DFT results

According to DFT-PBEsol, GaInTe5 in I-4 has a longitudinal sound speed in the polycrystalline material of 2.665 km s⁻¹, a transverse wave speed c_T in a polycrystalline solid of 1.664 km s⁻¹ and a Debye temperature (elastic) of 172.5 K.
At the RPBE+D3 level, cubic BaO3Sn shows a longitudinal sound speed in the polycrystalline material of 5.958 km s⁻¹, a transverse wave speed c_T in a polycrystalline solid of 3.564 km s⁻¹ and a Debye temperature (elastic) of 478.0 K. In experiments on it, the longitudinal speed of sound is 6150 m/s (cubic perovskite), the transverse speed of sound is 3814 m/s, or 3.814 km/s (cubic, ceramic, about 95% dense, ultrasonic pulse-echo) and the Debye temperature is 522 K (polycrystal, 95% dense, from elastic constants, ultrasonic pulse-echo sound speeds).
According to DFT-PBEsol, Hf2O8SnZr in Pmmm has a longitudinal sound speed in the polycrystalline material of 6.683 km s⁻¹, a transverse wave speed c_T in a polycrystalline solid of 3.569 km s⁻¹ and a Debye temperature (elastic) of 512.4 K.
At the PET-OMat-S (machine-learned potential) level, AlGaIn4N6 in Cm shows a longitudinal sound speed in the polycrystalline material of 6.065 km s⁻¹, a transverse wave speed c_T in a polycrystalline solid of 3.345 km s⁻¹ and a Debye temperature (elastic) of 457.3 K.
According to DFT-PBEsol, Sn5SiGe6 in P31m has a longitudinal sound speed in the polycrystalline material of 4.327 km s⁻¹, a transverse wave speed c_T in a polycrystalline solid of 2.495 km s⁻¹ and a Debye temperature (elastic) of 274.4 K.
At the PBEsol+D3(BJ) level, rock salt BrNa in Fm-3m shows a longitudinal sound speed in the polycrystalline material of 3.669 km s⁻¹, a transverse wave speed c_T in a polycrystalline solid of 2.066 km s⁻¹ and a Debye temperature (elastic) of 235.4 K. When BrNa (Fm-3m) is measured, the longitudinal speed of sound is 3.33 km/s (rock salt, 300 K, Hill average of single-crystal elastic constants, ultrasonic pulse), the transverse speed of sound is 1.885 km/s (298 K) and the Debye temperature is 225 K (measured at about half the Debye temperature).
According to DFT-PBE, B6TaV2 in R-3m has a longitudinal sound speed in the polycrystalline material of 8.731 km s⁻¹, a transverse wave speed c_T in a polycrystalline solid of 5.390 km s⁻¹ and a Debye temperature (elastic) of 871.3 K.
According to DFT-PBE, rock-salt CaTe in Fm-3m has a longitudinal sound speed in the polycrystalline material of 4.027 km s⁻¹, a transverse wave speed c_T in a polycrystalline solid of 2.362 km s⁻¹ and a Debye temperature (elastic) of 243.9 K.